{"formula": "NbRu3Si4", "sg": "R3", "xc": "BEEF-vdW", "volume [Å³/atom]": 13.9}
{"formula": "HfTi2FeOs2Al6", "sg": "#44", "xc": "MACE-MPA-0 (machine-learned potential)", "volume [Å³/atom]": 14.9}
{"formula": "TiWCrC3", "sg": "P3m1", "xc": "optB88-vdW", "volume [Å³/atom]": 9.9}
{"formula": "PbGaAlSe4", "sg": "P4/nbm", "xc": "DFT-r2SCAN", "volume [Å³/atom]": 26.6}
{"formula": "Co-Zn compound CoZn", "sg": "#221", "xc": "HISS", "remark": "doubtful", "volume [Å³/atom]": 13.7}
{"formula": "La2GaZn2Ge", "sg": "P-6m2", "xc": "DFT-r2SCAN", "volume [Å³/atom]": 23.6}
{"formula": "Hf-Ti-Mn-Al compound Hf2TiMnAl3", "sg": "#183", "case": "+2% uniaxial strain along [11-20]", "xc": "MACE-MPA-0 (machine-learned potential)", "volume [Å³/atom]": 17.3}
{"formula": "Li2SiS3", "sg": "Cmc21", "case": "at 6 GPa", "xc": "DFT-HSE06", "volume [Å³/atom]": 17.4}
{"formula": "ZnAlAsSe", "sg": "R3m", "xc": "DFT-PBEsol", "volume [Å³/atom]": 22.6}
{"formula": "marcasite-type FeSe2", "sg": "Pnnm", "case": "at 8 GPa", "xc": "DFT-r2SCAN", "volume [Å³/atom]": 15.6, "experimental value": "FeSe2 (Pnnm) at ambient pressure: volume = 16.48 Å³/atom (50 K, diffraction)"}
{"formula": "Y-Zn-Al compound Y2ZnAl", "sg": "#38", "xc": "PET-MAD-S 1.6 (machine-learned potential)", "volume [Å³/atom]": 24.3}
{"formula": "hafnium manganese iron phosphide HfMnFeP2", "sg": "#22", "xc": "DFT-r2SCAN", "volume [Å³/atom]": 12.7}
{"formula": "thallium cadmium zinc fluoride Tl2CdZnF6", "sg": "#123", "case": "at 6 GPa", "xc": "PET-MAD-S 1.6 (machine-learned potential)", "volume [Å³/atom]": 14.6}
{"formula": "La2Zn2AsSbO2", "sg": "P4mm", "case": "+2.4% biaxial strain in the (001) plane", "xc": "DFT-HSE06", "volume [Å³/atom]": 20.8}
{"formula": "In4NAs3", "sg": "#25", "xc": "SevenNet-l3i5 (machine-learned potential)", "volume [Å³/atom]": 25.2}
{"formula": "BaAl2PbO6", "sg": "R-3", "xc": "DFT-r2SCAN", "volume [Å³/atom]": 14.9}
{"formula": "Ba2SrH3O3Br3", "sg": "#146", "case": "+2% uniaxial strain along [11-20]", "xc": "BEEF-vdW", "volume [Å³/atom]": 22.8}
{"formula": "yttrium molybdenum nitride YMoN3", "sg": "#40", "case": "+1.5% biaxial strain in the (010) plane", "xc": "DFT-r2SCAN", "volume [Å³/atom]": 14.8}
{"formula": "CsLi2AsBr6", "sg": "R-3", "xc": "DFT (LDA)", "volume [Å³/atom]": 31.2}
{"formula": "La3Y3Zn3AlTl2", "sg": "#44", "xc": "DFT-PBEsol", "volume [Å³/atom]": 25.6}
{"formula": "TiAg2Au", "sg": "I4/mmm", "xc": "DFT-r2SCAN", "remark": "doubtful: it relaxed to a cell whose proportions differ from the given one's by over 8%", "volume [Å³/atom]": 17.1}
{"formula": "hafnium titanium rhodium phosphide Hf3TiRh4P4", "sg": "#215", "xc": "PET-OMat-S (machine-learned potential)", "volume [Å³/atom]": 17.2}
{"formula": "SrCaPt2Ga", "sg": "Imm2", "case": "-0.5% biaxial strain in the (010) plane", "xc": "HSEsol", "volume [Å³/atom]": 21.8}
{"formula": "Bi2AsN", "sg": "#123", "xc": "PET-OMat-S (machine-learned potential)", "volume [Å³/atom]": 22.6}
{"formula": "RbKPtF6", "sg": "P312", "xc": "DFT-PBEsol", "volume [Å³/atom]": 20.3}
{"formula": "magnesium cadmium zinc oxide Mg3Cd3Zn2O8", "sg": "#99", "xc": "DFT-HSE06", "volume [Å³/atom]": 11.0}
{"formula": "rock-salt InP", "sg": "Fm-3m", "xc": "MS2", "volume [Å³/atom]": 20.4, "experimental value": "InP (F-43m): volume = 25.03 Å³/atom (diffraction)"}
{"formula": "ZnSb2Te", "sg": "#160", "xc": "r2SCAN+D3(BJ)", "volume [Å³/atom]": 31.0}
{"formula": "strontium bismuth oxide SrBi2O6", "sg": "#162", "xc": "DFT-r2SCAN", "volume [Å³/atom]": 16.1, "experimental value": "volume = 15.77 Å³/atom (diffraction)"}
{"formula": "PS2", "sg": "#5", "xc": "vdW-DF-cx", "remark": "doubtful: it relaxed to a cell whose proportions differ from the given one's by over 8%", "volume [Å³/atom]": 20.6}
{"formula": "Bi2InO4F", "sg": "#12", "xc": "SevenNet-0 (machine-learned potential)", "volume [Å³/atom]": 14.5}
{"formula": "Pt-Ag-Cu compound PtAgCu", "sg": "#156", "xc": "DFT-r2SCAN", "volume [Å³/atom]": 14.7}